DFT results

* Sr₂IrO₄ (space group P4/mmm): DFT (LDA) largest spin moment on one atom 1.436 μB [lab value: Sr2IrO4 (single-layer Ruddlesden-Popper, tetragonal, I41/acd): ordered moment 0.29 μB (for Ir, neutron powder diffraction)]
* RbNa₂TcO₄ (space group I-4): DD-r²SCANH calculated band gap 3.41 eV
* C6H6IP (space group P21/m), at 1 GPa: RS-DDH calculated band gap 4.37 eV
* MgZnS2 (space group P3m1): RPA@r²SCAN energy of formation -1.42 eV per atom
* SrLa₂FeO₅ (space group I4/mcm): DFT (r2SCAN) net moment 0.44 μB per atom
* Ca3CdS4 (space group Pmmm): hybrid DFT (HSE06) calculated smallest direct gap 3.228 eV, median energy of the optical transitions 7.202 eV
* ZrIrAl (space group P-62m): SevenNet-l3i5 (machine-learned potential) elastic constant C44 25.03 GPa, Poisson's ratio (Hill average) 0.441, longitudinal speed of sound in a polycrystal 4.157 km/s, transverse speed of sound in a polycrystal 1.353 km/s, elastic Debye temperature 176.2 K
* Co₇LiCu₄ (space group Pmm2): hybrid DFT (HSE06) net moment 1.08 μB per atom
* Fe₅CoNi (space group Cm), -1.5% biaxial strain in the (100) plane: DFT-PBEsol net moment 2.15 μB per atom
* Co₃Ni (space group P-6m2), at 8 GPa: DFT (r2SCAN) net moment 1.49 μB per atom
* BeZn4S3Se2 (space group R3m): MACE-MPA-0 (machine-learned potential) energy of formation -0.77 eV per atom
* Ru₄CuAl₃ (space group R-3m): RPA@r²SCAN energy of formation -0.35 eV per atom
* Fe₁₄AlSn (space group Cmmm), +2% biaxial strain in the (010) plane: DFT (r2SCAN) volume 12.7 Å³ per atom
* Cs₂NiIClBr₂ (space group Pm), on the lattice of Cs2PtIClBr2: hybrid DFT (HSE06) bulk modulus 8 GPa
* PdCoO₂ delafossite: SCAN density of states within about 0.2 eV of the Fermi level 0.119 states/eV per atom
* HfZrPt₁₂In₂ (space group I4/mmm): DFT (r2SCAN) bulk modulus 229 GPa
* CsCl-type TiRu: DFT-PBEsol elastic constant C44 93.81 GPa, Poisson's ratio (Hill average) 0.286, longitudinal speed of sound in a polycrystal 6.684 km/s, transverse speed of sound in a polycrystal 3.658 km/s, elastic Debye temperature 502.5 K
* ScHfBi (space group P4/nmm): PET-OMAD-S (machine-learned potential) bulk modulus 79 GPa
* Cl (space group Cmce): DD-RSH-CAM calculated smallest direct gap 6.620 eV
* Ti₃S₄Te₂ (space group P-3m1): r²SCAN+rVV10 calculated band gap 0.00 eV
* Na2ThSb2 (space group P-3m1), +0.75% shear strain between [1-100] and [11-20]: SOGGA11 (remark: doubtful) hole mass (harmonic mean over directions) 0.384 m_e
* PrCuAl₃ (space group I4mm): DFT-PBEsol volume 18.5 Å³ per atom
* ScHfAu₄Si₂ (space group Amm2): DFT-PBEsol elastic Debye temperature 247.5 K
* InGaSbAs (space group Pmm2): DFT-PBEsol volume 28.4 Å³ per atom